Calculated properties

Task: estimate the PBEsol result for tetragonal BeCuAgGeS4 (#82).
Answer: lowest ω_opt(Γ) (< 0 if imaginary) 68.19 1/cm

Q: What does AFQMC give for rhombohedral CuSiBiS (#160)?
A: The energy of cohesion is 3.621 eV atom⁻¹.

Q: What does HSE06 give for monoclinic Mg2BeTe3 (#9) (remark: without LO-TO splitting)?
A: The highest phonon wavenumber at q = 0 (without LO–TO splitting) is 434 1/cm.

Q: What does r2SCAN give for rhombohedral ordered Mg1.5Zn0.5SiO4 (#166) (remark: without LO-TO splitting)?
A: The highest phonon wavenumber at q = 0 (without LO–TO splitting) is 833 1/cm.

Q: What does PBEsol give for orthorhombic ordered Ga0.2Al0.8P (#44)?
A: The mean atomic volume is 20.4 Å3/atom.

Q: What does r2SCAN give for rhombohedral ordered HgS0.25Se0.25Te0.5 (#160) (constrained to the Cd4SSeTe2 lattice)?
A: The lowest ω_opt(Γ) (< 0 if imaginary) is 13.45 1/cm.

Q: What does r²SCAN+rVV10 give for chalcostibite CuSbS2 (uniaxial strain ε = +0.5% along [001])?
A: The mean atomic volume is 20.6 Å3/atom.
Measurements on unstrained CuSbS2 (Pnma) find a volume of 20.69 Å³/atom (diffraction).

Task: estimate the PBEsol result for trigonal In3AsSb2 (#164).
Answer: formation energy per atom -0.01 eV atom⁻¹

Q: What does GW (G0W0@PBEsol) give for monoclinic H2CdO2 (#8) (+3% (001) biaxial strain, out-of-plane dimension fixed)?
A: The computed minimum vertical band gap is 3.390 eV.

Task: estimate the BEEF-vdW result for Mg3Hg3S4Se2 (P4mm).
Answer: computed VBM–CBM gap 0.00 eV

Q: What does PET-OMAD-S (machine-learned potential) give for monoclinic RbCdClBr2 (#11) ((001) biaxial strain, ε = +1.5%)?
A: The mean atomic volume is 32.3 Å3/atom.

Task: estimate the r2SCAN result for orthorhombic Mn2SiSe4 (#65) (remark: without LO-TO splitting).
Answer: highest phonon wavenumber at q = 0 (without LO–TO splitting) 379 1/cm

Task: estimate the G0W0+BSE result for trigonal Sr2CaSe3 (#164).
Answer: BSE refractive index at 589 nm 2.372

Task: estimate the PET-OMat-S (machine-learned potential) result for tetragonal CaPdGeSi2 (#107).
Answer: formation energy per atom -0.49 eV atom⁻¹

Q: What does r2SCAN give for trigonal BaBiSbO6 (#149)?
A: The highest Γ-point phonon frequency of the simulation cell is 645.4 1/cm and the ΔH_mix relative to BaSb2O6 (P-31m) and BaBi2O6 (P-31m) is 4.134 meV atom⁻¹.

Task: estimate the r2SCAN result for Hf8Pd (I4/mmm).
Answer: mean atomic volume 21.3 Å3/atom